DFT results

FeMoCoPt in P4/nmm, 1 + 1 superlattice; WC (remark: doubtful: it includes the strain energy of another functional's geometry); ΔH_f: -0.11 eV/atom
ScTe (scandium monotelluride) in P6_3/mmc; LDA (remark: doubtful: it includes the strain energy of another functional's geometry); ΔH_f: -1.25 eV/atom
ordered Mg0.25Hg0.25Cd0.5Se in P222_1, 2 + 2 superlattice; PET-OMat-S+D3(BJ) (machine-learned potential); bulk elastic modulus: 49 GPa
TiVN2 in R-3m, 4 + 4 superlattice; PBEsol; volume: 8.9 A^3/atom
B19 WIr; AM05; volume: 14.5 A^3/atom [lab value: volume 14.78 Å³/atom (diffraction)]
HfSSe, ultrathin sheet, two layers, turned 180°, Se over Hf; LDA; theoretical band-gap energy: 0.45 eV
LiNbO3-type zinc tin trioxide in R3c; mBJ; m_h* (harmonic average over directions): 2.502 m0
ZrRu2SiGe in Pmmn, 2 + 2 superlattice; HSE06; volume: 15.9 A^3/atom
ZnInAsSe in R3m; HSE06; ΔH_f: -0.58 eV/atom
CdZn2Bi2 in P-3m1; LDA; electronic density of states near the Fermi level (within about 0.4 eV): 0.357 states/eV per atom
CsBiS2 in R3m; HSE06; ΔH_f: -0.78 eV/atom
MgLa2CN in Cmmm, 1 + 1 superlattice; PET-OMAD-S (machine-learned potential); ΔH_f: -0.42 eV/atom
HfNbMn2 in P4/mmm; OFR2 (remark: doubtful: it includes the strain energy of another functional's geometry); ΔH_f: -0.18 eV/atom
TiPtIn in P6_3/mmc; HSE06; theoretical band-gap energy: 0.00 eV
CaNiPdGeSi in Pma2, 2 + 2 superlattice; HISS; electronic density of states near the Fermi level (within about 0.4 eV): 0.324 states/eV per atom
Ir3Rh3Sn2 in R-3m, 1 + 1 superlattice; PBEsol+DMFT; largest local d moment surviving at long times in the paramagnet: 0.073 μ_B; largest equal-time local magnetic moment of any d shell: 1.226 μ_B; quasiparticle mass renormalization: 1.065